PBEsol predicts that LaRhGe3 in I4mm has a cell volume per atom of 19.4 Å³/atom.
PBE gives AuCuV2Se4 in P-6m2 (under 10 GPa pressure) a cell volume per atom of 17.2 Å³/atom.
Experimentally, YNbO4 (C2/c) at ambient pressure has a volume of 12.22 Å³/atom (diffraction). PBE gives YNbO4 in Cmmm (at 12 GPa) a cell volume per atom of 12.6 Å³/atom.
As measured, Si3N4 (P63/m) at ambient pressure has a volume of 10.42 Å³/atom (diffraction). PBEsol gives β-trisilicon tetranitride (under 10 GPa pressure) a cell volume per atom of 10.1 Å³/atom.
GFN1-xTB (tight binding) gives W2SSe3 in P3m1 a cell volume per atom of 18.3 Å³/atom.
MACE-MPA-0 (machine-learned potential) gives FeCo6Pt7 in P4/mmm (-1% biaxial strain in the (001) plane) a cell volume per atom of 13.5 Å³/atom.
When TiO2 (P42/mnm) is measured, the volume is 10.40 Å³/atom (diffraction). r2SCAN gives fluorite TiO2 in Fm-3m a cell volume per atom of 9.2 Å³/atom.
rVV10 gives ScGe2GaTe5 in P3m1 a cell volume per atom of 29.5 Å³/atom.
PBEsol gives HfNi4Sn in F-43m a cell volume per atom of 13.2 Å³/atom.
PBEsol predicts that AlC2N in Pmm2 has a cell volume per atom of 8.2 Å³/atom.
MACE-MPA-0 (machine-learned potential) predicts that TiNbC2 in P4/mmm has a cell volume per atom of 10.8 Å³/atom.
LDA gives WMoO2S2 in P-6m2 (under 4 GPa pressure) a cell volume per atom of 13.2 Å³/atom.